Task: estimate the r2SCAN0 result for rhombohedral Rb3YBr6 [R3].
Answer: volume per atom 41.4 Å3/atom

Task: estimate the rev-vdW-DF2 result for orthorhombic SiBr2F2 [Fdd2].
Answer: ρ_calc 2.85 g/cm³ and ΔE vs. competing phases 30 meV per atom

Task: estimate the GGA-PBE result for rhombohedral CsHSO3 [R3m].
Answer: volume per atom 19.2 Å3/atom

Q: What does GGA-PBE give for Hf2GeO6 [P-1]?
A: The ρ_calc is 8.54 g/cm³, the ΔE vs. competing phases is 30 meV per atom and the atomization energy per atom is 6.74 eV per atom.

Q: What does r²SCAN give for tetragonal K2Cd(N3)4 [I-4]?
A: The volume per atom is 17.2 Å3/atom.

Q: What does r²SCAN give for trigonal LuZnAlGe2 [P-3m1]?
A: The theoretical band-gap energy is 0.00 eV.

Q: What does r2SCAN+rVV10 give for tetragonal CuZn2InSe4 [I-42m]?
A: The theoretical band-gap energy is 0.71 eV.

Task: estimate the HSE result for tetragonal CsBa2Ta3O10 [P4/mmm].
Answer: theoretical minimum direct energy gap 3.81 eV

Task: estimate the r²SCAN result for hexagonal manganese arsenide.
Answer: ρ_calc 6.21 g/cm³, atomization energy per atom 3.50 eV per atom and electronic density of states at the Fermi level N(EF) 0.397 per eV per atom
In the lab, MnAs (P63/mmc) shows a density of 6.18 g/cm³.

Q: What does HSE give for triclinic Li7Cd4Al2P7 [P1]?
A: The theoretical band-gap energy is 2.07 eV.

Task: estimate the r²SCAN result for monoclinic gadolinium borate [P2_1/m].
Answer: total magnetic moment per atom 0.00 μB/atom
As measured, GdBO3 (C2/c) has a saturation moment per atom of 1.32 μB (powder, 2 K, magnetisation saturated in 9 T).

Q: What does r²SCAN give for Cr4ZnSb4Te [P3m1]?
A: The largest atomic magnetic moment is 3.33 μ_B, the spontaneous magnetization is 0.00 T, the absolute value of the spin polarization at EF is 26 % and the energy of the lowest non-ferromagnetic order relative to the ferromagnetic state is -80 meV per magnetic atom.

Q: What does r2SCAN+U give for orthorhombic Ba4CoTaO8 [Cmmm]?
A: The total magnetic moment per atom is 0.00 μB/atom.

Q: What does r²SCAN give for triclinic K8Cu3O8 [P-1]?
A: The ρ_calc is 3.30 g/cm³, the ΔE vs. competing phases is 21 meV per atom and the atomization energy per atom is 3.35 eV per atom.

Task: estimate the r2SCAN+U result for rhombohedral NiCr2GeO6 [R3].
Answer: ΔHf -2.01 eV per atom

Task: estimate the HSE result for trigonal silver(I) bromide [P-3m1].
Answer: total magnetic moment per atom 0.00 μB/atom